First-principles data

* NiCu3(100) slab (#139), thickness t = 3.6 Å: r2SCAN density of states within about 0.2 eV of the Fermi level 0.724 states/eV per atom
* Ca2TaPt3Si4 (#115), neutral Ta vacancy, 40-atom cell, chemical potentials of the pure elements: r2SCAN formation energy 1.58 eV
* YIr4Ga6, (001) slab, ~9 Å thick, indexed on the ordered crystal's axes, outermost Ga replaced by Cd: HSE06 computed band gap 0.00 eV
* MgLa4Ag2Cu (#12): HSE06 computed band gap 0.00 eV
* CrAl (#227), neutral Cr antisite on the Al site, 32-atom simulation cell: MS0 (remark: doubtful) net spin moment of the cell 3.002 μB, largest spin moment on one atom 3.077 μB
* BaCaCdAsBi(010) slab (#36), thickness t = 9.3 Å: HSE06 ionization potential 2.43 eV
* CuMoO4-III(001) slab, thickness t = 11.6 Å: r2SCAN (remark: not the ground state; doubtful: two programs disagree under PBEsol) magnetic moment 0.17 μB/atom
* NbPd, (101) slab, slab thickness ca. 9 Å, Miller indices {111} in the underlying cubic lattice, Mn substitution at the outermost Nb positions: SCAN+rVV10 magnetic moment 1.07 μB/atom
* SrMnSn (#129), neutral native Sn interstitial, 24-atom cell, chemical potentials of the pure elements: PBEsol formation energy 1.67 eV
* Mn3Ga (#221): SOGGA density of states within about 0.4 eV of the Fermi level 1.360 states/eV per atom, spin polarisation near the Fermi level 43.85 %, largest spin moment on one atom 1.441 μB, magnetocrystalline anisotropy (positive for an easy axis) 0.000 meV/atom, magnetocrystalline anisotropy per volume (positive for an easy axis) 0.000 MJ/m³, orbital moment of the most magnetic element 0.007 μB [expt.: Mn3Ga (D0_22, I4/mmm): ordered moment = 3.29 μB (for Mn, 2b site, total magnitude, tilted 21 deg from c-axis, neutron diffraction), magnetic anisotropy constant = 1 MJ/m³ (298 K)]
* tetragonal spinel NiRh2O4, Br substitutional on O, substitution level 1/16: SOGGA (remark: doubtful: it includes the strain energy of another functional's geometry) substitution energy 2.20 eV
* PdNi2Sn4 (#166): MACE-MPA-0 (machine-learned potential) lowest optical phonon at the zone centre (negative if imaginary) 74.62 cm⁻¹
* CaCu2AlS4 (#121), Cd substitutional on Al, substitution level 1/4: rMS-RPBEl density of states within about 0.4 eV of the Fermi level 0.344 states/eV per atom
* half-Heusler TiNiSb(110) slab, thickness t = 8.3 Å: PBEsol work function 4.44 eV
* Hf2TaS4Se2 (#12), two-dimensional crystal, thickness of 2 layers: LDA computed band gap 0.00 eV
* Ti4VGe3(101) slab (#140), thickness t = 11.1 Å: HSE06 density of states within about 0.2 eV of the Fermi level 0.463 states/eV per atom
* TaNb2Ge6 (#21), Sn substitutional on Ta, substitution level 1/4: HSE06 substitution energy 4.48 eV
* Ta5Ru3 (P4/mmm), (110) surface, 11.2 Å film: r2SCAN+SOC computed band gap 0.00 eV
* SrRuO3 (#74): optB88-vdW magnetic moment 0.32 μB/atom [expt.: SrRuO3 (orthorhombic perovskite, Pnma): saturation moment per atom = 0.32 μB (single crystal, magnetization)]
* Au3Cu7(100) slab (#12), thickness t = 13.3 Å: EAM (force field) surface energy 1.64 J/m2
* Ti3W3Al2(10-10) slab (#155), thickness t = 10.2 Å: r2SCAN work function 3.99 eV
* Pd8Sn3 (#12): r2SCAN+rVV10 volume 16.0 Å³/atom
* TiNbO4 (#109): HISS computed band gap 0.00 eV
* Ni3Sn4 (#166): HSE06 (remark: doubtful: it includes the strain energy of another functional's geometry) formation energy -0.23 eV/atom [expt.: Ni3Sn4 (C2/m): formation enthalpy = -168 kJ/mol]